Calculated properties

| Compound | Space group | Case | Theory | Remark | Result | experimental value |
|---|---|---|---|---|---|---|
| cadmium zinc sulfide CdZn₂S₃ | I4̄m2 | biaxially strained by -2% in the (001) plane | GGA-PBE | - | atomic volume 21.7 Å³/atom | - |
| niobium manganese silicide NbMnSi | P6̄2m | - | WC | - | net magnetic moment μ 0.25 μB/atom | - |
| Ge₂SbScSe₅ | - | atomically thin sheet, -1% in-plane biaxial strain | HSE06 | doubtful | E_vac − E_CBM 3.79 eV | - |
| sodium iron silicide NaFe₃Si₂ | Imma | - | GGA-PBE | - | net magnetic moment μ 0.82 μB/atom | - |
| CdPbSSe | R3m | - | HSE06 | - | computed bandgap energy 1.01 eV | - |
| strontium copper zinc germanide SrCuZnGe₂ | I4̄m2 | biaxially strained by +0.75% in the (001) plane | GGA-PBEsol | - | density of states N(E) averaged over approximately E_F ± 0.2 eV 0.242 states/eV per atom; strain energy 0.490 meV per atom | - |
| ZnSiN₂ | P6̄m2 | external pressure of 6 GPa | r²SCAN+D3(BJ) | - | a 3.098 Å; c-axis length 5.234 Å; crystallographic density D_x 4.637 g/cm3; nearest-neighbor distance averaged over all atoms 1.789 Å; distance from nitrogen to the closest atom in its first coordination shell 1.789 Å; maximum first-shell N–neighbour separation r_max 1.789 Å | - |
| Pd-Ni-Sn compound PdNiSn₂ | Pmc2₁ | uniaxially strained by +1.5% along [010] | GGA-PBEsol | - | density of states N(E) averaged over approximately E_F ± 0.2 eV 0.279 states/eV per atom; axial stress under uniaxial loading (tensile positive) 0.871 GPa | - |
| MgSe | P63mc | - | MACE-MPA-0+D3(BJ) (machine-learned potential) | - | lowest optical phonon frequency at Γ (imaginary shown as negative) 41.46 cm^-1 | - |
| Ga₈Se₅S₃ | Pm | - | HSE06@PBE | - | computed bandgap energy 1.87 eV | - |
| alpha-Ge₃N₄ | - | - | HSE06@PBE | - | computed minimum vertical band gap 3.399 eV | - |
| silver gallium oxide AgGaO₂ | P4/mmm | - | r²SCAN+rVV10 | - | crystallographic density D_x 6.902 g/cm3; nearest-neighbor distance averaged over all atoms 2.060 Å; a 3.766 Å; c-axis length 3.555 Å; mean distance d_avg of the 4 nearest atoms from the Ag site 2.590 Å | - |
| indium aluminum gallium nitride InAl₄GaN₆ | P3m1 | biaxially strained by +3% in the (101̄0) plane | HSE06@PBE | - | computed bandgap energy 2.27 eV | - |
| Ti-Ag compound Ti₂Ag | I4/mmm | - | LDA | - | density of states N(E) averaged over approximately E_F ± 0.2 eV 0.783 states/eV per atom; ⟨v_F⟩ 3.215 10⁵ m/s | - |
| InSbSe3 | R3m | -0.75% biaxial strain in the (0001) plane | rVV10 | - | electron effective mass m* 0.21 m_e | - |
| scrutinyite-type SnO₂ | - | - | HSEsol | - | computed minimum vertical band gap 2.874 eV | SnO2 (Pbcn): band gap 3.74 eV (film, optical transmission) |
| TiSi₃O₈ | P6̄m2 | ordering with P6̄m2 symmetry, 30% of pairs unlike | rigid-ion Morse (force field) | - | atomic volume 18.5 Å³/atom | - |
| tantalum niobium sulfide TaNbS₅ | Pm | - | PW91 | - | density of states N(E) averaged over approximately E_F ± 0.2 eV 0.594 states/eV per atom | - |
| Pt4SiGe3 | Pm | +3% biaxial strain in the (001) plane | r²SCAN | - | maximum first-shell Pt–neighbour separation r_max 3.113 Å; strain perpendicular to the (001) plane -2.958 % | - |
| indium gallium sulfide In₂GaS₃ | Immm | biaxially strained by -1.5% in the (001) plane | PET-OMat-S (machine-learned potential) | - | atomic volume 21.6 Å³/atom | - |
| KBaHfNbO₆ | F4̄3m | - | GGA-PBEsol | doubtful | harmonic mean of the directional hole effective masses 1.371 m_e | - |
| WMoSe2Te2 | P3m1 | -1.6% uniaxial strain along [1-100] | PBE+D3(BJ) | - | strain energy 2.871 meV per atom; axial stress under uniaxial loading (tensile positive) -2.643 GPa | - |
| fluorite MgF2 | Fm-3m | - | r²SCAN | - | static dielectric constant κ 9.5 | MgF2 (P42/mnm): static permittivity 5.1 (hundreds of MHz to tens of GHz) |
| zirconium titanium oxide ZrTiO₄ | I4̄m2 | uniaxially strained by +3% along [001] | rigid-ion Morse (force field) | - | lowest optical phonon frequency at Γ (imaginary shown as negative) 212.5 cm^-1 | - |
| orthorhombic tridymite (SiO2) | C2221 | - | GGA-PBEsol | - | static dielectric constant κ 4.0 | SiO2 (amorphous, fused quartz): static permittivity 3.9 (at 1 MHz) |
| MgZn5O6 | P-4m2 | -0.75% uniaxial strain along [100] | GGA-PBE | - | c-axis length 13.89 Å; crystallographic density D_x 5.032 g/cm3; nearest-neighbor distance averaged over all atoms 1.997 Å; distance from zinc to the closest atom in its first coordination shell 2.000 Å; maximum first-shell Zn–neighbour separation r_max 2.005 Å; mean strain normal to the load axis 0.260 % | - |
| molybdenum sulfide MoS₂ | - | atomically thin sheet, uniaxial strain of +0.5% in the sheet plane, transverse to the shortest primitive vector | HSE06 | - | E_vac − E_CBM 4.29 eV | - |
| tin molybdenum telluride SnMoTe₄ | P2₁/m | external pressure of 4 GPa | PBE+D3(BJ) | doubtful | b 3.412 Å; c-axis length 13.85 Å; nearest-neighbor distance averaged over all atoms 2.879 Å; distance from tin to the closest atom in its first coordination shell 2.960 Å; ΔV/V -7.788 % | - |
| B2 IrAl | Pm-3m | - | SevenNet-0 (machine-learned potential) | - | longitudinal sound velocity v_l (polycrystalline) 4.573 km/s; v_t (polycrystal) 1.506 km/s; θ_D from elastic constants 213.0 K | - |
| indium sulfide InS | - | atomically thin sheet, uniaxial strain of +1.6% in the sheet plane, transverse to the shortest primitive vector | r²SCAN+D4 | - | electron effective mass m* 0.25 m_e | - |
| strontium ruthenium tin oxide Sr₂RuSnO₆ | P4/mmm | - | GGA-PBEsol | doubtful | net magnetic moment μ 0.13 μB/atom | - |
| Ag-Cu-Pt-Sn compound AgCuPtSn | F4̄3m | - | r²SCAN | - | density of states N(E) averaged over approximately E_F ± 0.2 eV 0.300 states/eV per atom; ⟨v_F⟩ 10.93 10⁵ m/s | - |